Crystal	Symmetry	System	lab value	Functional	Remark	Result
LuInOS	Cmme	-	-	r2SCAN	-	formation energy from the elements -2.00 eV per atom
MoRu7	P-6m2, hexagonal	-	-	HSE06	-	density of states within about 0.2 eV of the Fermi energy 0.666 states/eV per atom
MoIr2Zn	P4/mmm	-	-	PET-OMat-S (machine-learned potential)	-	bulk modulus B_0 236 GPa
Ca2Au3	P-3m1, trigonal	with the lattice vectors of Ca2Cu3	-	LDA	-	density of states within about 0.2 eV of the Fermi energy 0.385 states/eV per atom
MoPb2	I4/mcm, tetragonal	-	-	HSE06	-	average volume per atom 22.3 A^3/atom
SnSb2Te4	R-3m, rhombohedral	-2.4% (0001) biaxial strain	unstrained SnSb2Te4 (R-3m): volume 31.94 Å³/atom (diffraction)	LDA	-	average volume per atom 30.5 A^3/atom
Pt3Te2	R32, rhombohedral	-	-	PBEsol	-	calculated band-gap energy 0.00 eV
HfZrAuZn	P4mm, tetragonal	-	-	r2SCAN+SOC	-	density of states within about 0.2 eV of the Fermi energy 0.831 states/eV per atom; average Fermi velocity 2.663 10⁵ m/s
Lu2AlSi2	Immm	-	-	PBEsol	without LO-TO splitting	ω_max(Γ) 402 cm-1
LaRuGe2	R-3m, rhombohedral	-	-	HSE06	-	average volume per atom 20.2 A^3/atom
La3Ge	Pm-3m, cubic	-	-	AM05	-	ν (Hill average) 0.260; longitudinal sound velocity v_l (polycrystalline) 3.453 km s⁻¹; polycrystalline transverse sound velocity 1.967 km s⁻¹; Debye temperature derived from elastic moduli 215.0 K
MgZnSSe	Pmm2	at 2 GPa	-	r2SCAN	-	average volume per atom 22.0 A^3/atom
Ti2Au2In3Ga	Fmmm	-	-	PET-MAD-S 1.6 (machine-learned potential)	-	average volume per atom 18.4 A^3/atom
BaAu2O4	I4_1/a, tetragonal	+1.2% uniaxial deformation along [001]	-	WC	-	total energy per atom referenced to zero strain 1.063 meV per atom; axial stress under uniaxial loading (tensile positive) 1.906 GPa
ordered Hg0.5Zn0.5Te	P3m1, trigonal	-	-	PBEsol+D3(BJ)	doubtful: it includes the strain energy of another functional's geometry	formation energy from the elements -0.12 eV per atom
Mo3AlCN	P-3m1, trigonal	with the lattice vectors of Ti3AlCN	-	WC	-	density of states within about 0.4 eV of the Fermi energy 0.796 states/eV per atom
NbRhCo4	F-43m	-	-	SOGGA	-	density of states within about 0.2 eV of the Fermi energy 1.596 states/eV per atom; spin polarization P close to the Fermi level -62.21 %; highest spin magnetic moment among all atomic sites 1.347 Bohr magnetons
perovskite potassium tantalum oxide	-	-	-	PBEsol	-	lowest ω_opt(Γ) (< 0 if imaginary) 59.25 cm-1
Ti2MoVN4	P3m1	on the lattice of Cr2MoVN4	-	r2SCAN	-	lowest ω_opt(Γ) (< 0 if imaginary) 174.2 cm-1
Ru3AlNi2	P3m1, trigonal	-	-	HSE06	-	average volume per atom 12.5 A^3/atom
HgZn5S3Te3	P3m1, trigonal	-	-	LDA	doubtful: it includes the strain energy of another functional's geometry	formation energy from the elements -0.46 eV per atom
Pb4SSe2Te	P4/mmm, tetragonal	-1% (001) biaxial strain	-	HSE06	-	calculated minimum direct band gap 0.468 eV
Mg4RhPd2Au	R-3m, rhombohedral	uniaxial ε_[0001] = +2%, ε_⊥ = 0	-	r2SCAN	-	nearest-neighbor distance averaged over all atoms 2.725 Å; smallest first-neighbour distance of rhodium 2.717 Å; longest Rh–neighbour distance in the first coordination sphere 2.722 Å
InAl2N3	P-3m1, trigonal	uniaxial ε_[11-20] = +1.6%, ε_⊥ = 0	-	r2SCAN	-	nearest-neighbor distance averaged over all atoms 2.094 Å; smallest first-neighbour distance of indium 2.277 Å; longest In–neighbour distance in the first coordination sphere 2.277 Å
delafossite copper indium oxide	R-3m, rhombohedral	shear strain of +2.4% between the [11-20] and [1-100] directions	-	HISS	-	lowest ω_opt(Γ) (< 0 if imaginary) 128.2 cm-1
ordered Ta0.5Nb0.5Mo	Fm-3m, cubic	-	-	PBEsol	-	electrical resistivity at 300 K 4.2 uOhm cm
Zn2Si	Fm-3m, cubic	-2% (001) biaxial strain	-	r2SCAN+D4	-	average volume per atom 16.1 A^3/atom
SrCu2O3	Pmmn, orthorhombic	-1% uniaxial deformation along [001]	-	HSE12s	-	average volume per atom 13.0 A^3/atom
CuSiBiS	R3m, rhombohedral	-	-	TASK	-	calculated minimum direct band gap 1.154 eV
Ti2Au2InGa3	Fmmm	-	-	PBEsol	-	average volume per atom 16.5 A^3/atom
AgHg2AlTe4	I-42m, tetragonal	at a pressure of 1.5 GPa	-	HSE06	without LO-TO splitting	ω_max(Γ) 313 cm-1
Au4AgSn3	Pmm2	-	-	WC	doubtful: it includes the strain energy of another functional's geometry	formation energy from the elements -0.13 eV per atom